r2SCAN+D3(BJ) run on orthorhombic POCl3 (Pmn21, #31), pressurized to 1.5 GPa finished: average volume per atom = 24.0 A^3/atom
SevenNet-l3i5 (machine-learned potential) run on monoclinic IrPd3Ge4 (Pm, #6) finished: average volume per atom = 16.5 A^3/atom
PBEsol run on rock-salt GeS (Fm-3m, #225) finished: average volume per atom = 18.9 A^3/atom; vs experimental value: GeS (Pnma): volume 20.54 Å³/atom (diffraction)
mBEEF run on trigonal In6N4PAs (P3m1, #156), (0001) biaxial strain, ε = -1% finished: average volume per atom = 18.8 A^3/atom
PBEsol run on SrRuO3 (Imma), +1% biaxial strain in the (010) plane finished: average volume per atom = 12.1 A^3/atom; vs experimental value: unstrained SrRuO3 (Pnma): volume 12.08 Å³/atom (diffraction)
HISS run on bcc V, [111] axis strained uniaxially by +1.5% finished: average volume per atom = 12.8 A^3/atom; vs experimental value: unstrained V (Im-3m): volume 13.83 Å³/atom (diffraction)
PBEsol run on tetragonal YRu4Pb6 (I-42m, #121) finished: average volume per atom = 22.3 A^3/atom
PBEsol run on ScAl3N4 (R3m), -1.5% biaxial strain in the (11-20) plane finished: average volume per atom = 11.2 A^3/atom
PBEsol run on NiB4 (R-3m), +0.8% biaxial strain in the (0001) plane finished: average volume per atom = 7.3 A^3/atom
rVV10 run on monoclinic ScTaS4 (P2/m, #10), (100) biaxial strain, ε = +0.8% finished: average volume per atom = 21.7 A^3/atom
r²SCAN run on orthorhombic Zn3HgS3Se (Amm2, #38) finished: average volume per atom = 21.8 A^3/atom
rSCAN run on cubic HfPdNiAl (F-43m, #216) finished: average volume per atom = 15.1 A^3/atom
HSE06 run on orthorhombic MgLa3O (Pmmm, #47) finished: average volume per atom = 27.6 A^3/atom
CHGNet 0.3.0 (machine-learned potential) run on face-centered cubic Ti finished: average volume per atom = 17.4 A^3/atom; vs experimental value: Ti (P63/mmc): volume 17.66 Å³/atom (diffraction)
SOGGA run on monoclinic Cu2InGa4 (C2/m, #12), (100) biaxial strain, ε = +3% finished: average volume per atom = 17.0 A^3/atom
PET-OMat-S (machine-learned potential) run on rhombohedral Lu3RhO (R-3c, #167) finished: average volume per atom = 18.8 A^3/atom
HSE06 run on trigonal HgSe (P3221, #154), [1-100] axis strained uniaxially by +0.8% finished: average volume per atom = 29.5 A^3/atom; vs experimental value: unstrained HgSe (F-43m): volume 27.98 Å³/atom (diffraction)
r²SCAN run on TiGe2 (P6222) finished: average volume per atom = 15.8 A^3/atom; vs experimental value: TiGe2 (Fddd): volume 15.97 Å³/atom (diffraction)
optB88-vdW run on tetragonal Ba3ZnP2O (P4/mmm, #123) finished: average volume per atom = 31.0 A^3/atom
AM05 run on tetragonal Fe4RhPd2Ni (P4/mmm, #123) finished: average volume per atom = 12.4 A^3/atom
PET-OMat-S (machine-learned potential) run on orthorhombic Ba2ScNbO6 (Amm2, #38) finished: average volume per atom = 14.7 A^3/atom
PET-MAD-S 1.6 (machine-learned potential) run on tetragonal BaHgAsF (P4/nmm, #129), pressurized to 4.5 GPa finished: average volume per atom = 21.5 A^3/atom
SevenNet-0 (machine-learned potential) run on tetragonal Fe2NiPt (P4/mmm, #123) finished: average volume per atom = 12.7 A^3/atom
PBEsol run on rhombohedral BaMnS2O8 (R-3, #148) finished: average volume per atom = 12.9 A^3/atom
r2SCAN+D3(BJ) run on trigonal GaAs5Se6Te3 (P3m1, #156), (0001) biaxial strain, ε = +3% finished: average volume per atom = 24.8 A^3/atom
PET-OMAD-S (machine-learned potential) run on monoclinic La2ScInO6 (P21/c, #14), pressurized to 3 GPa finished: average volume per atom = 13.5 A^3/atom
PET-OMat-S (machine-learned potential) run on cubic GeC2P4 (Pn-3m, #224) finished: average volume per atom = 66.9 A^3/atom
MACE-MPA-0 (machine-learned potential) run on cubic BaS (Pm-3m, #221), pressurized to 1.5 GPa finished: average volume per atom = 27.9 A^3/atom; vs experimental value: BaS (Fm-3m) at ambient pressure: volume 32.58 Å³/atom (diffraction)
r²SCAN run on In2AsP (P1) finished: average volume per atom = 27.1 A^3/atom
r²SCAN run on Ni3AgSn2Sb (Cm), at 16 GPa finished: average volume per atom = 15.5 A^3/atom
PBEsol run on epsilon-Ti2N (P42/mnm), +1.2% biaxial strain in the (110) plane finished: average volume per atom = 12.3 A^3/atom; vs experimental value: unstrained Ti2N (P42/mnm): volume 12.37 Å³/atom (diffraction)
rVV10 run on triclinic Zr2Pt2S6TeSe (P1, #1) finished: average volume per atom = 22.4 A^3/atom